Calculated properties

Calculations on Ga1 In1 O7 Zn4 in P6₃/mmc (+1.2% biaxial strain parallel to (0001)) with BEEF-vdW yield a volume of 13 Å³/atom.
Calculations on MgSn4Se5 in R-3m (-1% biaxial strain in the (0001) plane) with PET-OMat-S (machine-learned potential) yield a volume of 26 Å³/atom.
Calculations on Ga2 Pt1 S4 in C2/m with r2SCAN+rVV10 yield a volume of 20 Å³/atom.
Calculations on Ag4Cu in Immm with PET-MAD-S 1.6 (machine-learned potential) yield a volume of 16 Å³/atom.
With MS-PBEl, we obtain for As1 B1 P1 Sb1 in Pmm2 a volume of 22 Å³/atom.
With PET-OMat-S (machine-learned potential), we obtain for F3 Nb1 Rb1 in Pm-3m a volume of 18 Å³/atom.
With PET-OMat-S (machine-learned potential), we obtain for Mo1 Si2 W1 in P2₁/m a volume of 14 Å³/atom.
Calculations on LiAuF2 in R-3m with SevenNet-l3i5+D3(BJ) (machine-learned potential) yield a volume of 12 Å³/atom.
With DFT (PBEsol), we obtain for Si5C3 in Amm2 a volume of 12 Å³/atom.
Calculations on Ba1 Si1 Te3 in P-1 with DFT-LDA yield a volume of 33 Å³/atom.
With AM05, we obtain for Sr1 Y1 Zn1 in P4/nmm a volume of 31 Å³/atom.
With DFT (PBEsol), we obtain for CaMgS2 in P4/mmm (+1.2% biaxial strain in the (001) plane) a volume of 20 Å³/atom.
With DFT (PBEsol), we obtain for Sr2AuN in R-3m a volume of 23 Å³/atom. In the lab, Sr2AuN (Cmcm) shows a volume of 23.61 Å³/atom (diffraction).
Calculations on Ba5 In1 in P4/mmm with HSE06 hybrid DFT yield a volume of 58 Å³/atom.
With r2SCAN meta-GGA, we obtain for Ga1 Ir2 Ni1 in P4/mmm a volume of 13 Å³/atom.
With r2SCAN meta-GGA, we obtain for Au4 Nb1 in I4/m a volume of 17 Å³/atom.